{"formula": "YHBr2", "sg": "P63/mmc", "xc": "vdW-DF-C09", "computed lowest direct band-gap energy E_dir [eV]": 3.527}
{"formula": "Bi3AsSe6", "sg": "R3m", "xc": "HSE06+D3(BJ)", "computed lowest direct band-gap energy E_dir [eV]": 0.558}
{"formula": "Sc2Mg3O6", "sg": "R3m", "xc": "hybrid DFT (HSE06)", "computed lowest direct band-gap energy E_dir [eV]": 4.553}
{"formula": "AgFr2SbBr2Cl4", "sg": "I4/mmm", "xc": "hybrid DFT (HSE06)", "computed lowest direct band-gap energy E_dir [eV]": 3.074}
{"formula": "AlGa2N3", "sg": "Imm2", "case": "biaxially strained by +1% in the (001) plane", "xc": "mBEEF", "computed lowest direct band-gap energy E_dir [eV]": 2.927, "experiment": "AlGa2N3 (alloy, P63mc): band gap = 4.09 eV (film, photoluminescence peak)"}
{"formula": "Pb2SnSTe2", "sg": "P3m1", "case": "+0.8% biaxial strain in the (0001) plane", "xc": "hybrid DFT (HSE06)", "computed lowest direct band-gap energy E_dir [eV]": 0.788, "strain energy Es [meV per atom]": 0.853, "half-trace of the in-plane stress tensor (compression negative) [GPa]": 0.546}
{"formula": "CdPb3Se4", "sg": "C2/m", "xc": "hybrid DFT (HSE06)", "computed lowest direct band-gap energy E_dir [eV]": 1.354}
{"formula": "Li2RaGeSe4", "sg": "I-42m", "case": "+1.6% biaxial strain in the (001) plane, other dimensions held", "xc": "B3PW91", "computed lowest direct band-gap energy E_dir [eV]": 2.862, "strain energy Es [meV per atom]": 3.329, "half-trace of the in-plane stress tensor (compression negative) [GPa]": 1.247}
{"formula": "germanium carbide", "sg": "P42/mnm", "case": "in the SiC lattice", "xc": "LDA (VWN)", "computed lowest direct band-gap energy E_dir [eV]": 2.457}
{"formula": "MgCdZn2S4", "sg": "Cm", "case": "+2.4% biaxial strain in the (001) plane, other dimensions held", "xc": "hybrid DFT (HSE06)", "computed lowest direct band-gap energy E_dir [eV]": 2.915}
{"formula": "ordered In0.5Al0.5Sb", "sg": "R3m", "case": "biaxially strained by -1.5% in the (0001) plane", "xc": "DFT (r2SCAN)", "computed lowest direct band-gap energy E_dir [eV]": 0.893}
{"formula": "HfZrO4", "sg": "Cmmm", "case": "+1.5% biaxial strain in the (100) plane, other dimensions held", "xc": "hybrid DFT (HSE06)", "computed lowest direct band-gap energy E_dir [eV]": 5.102}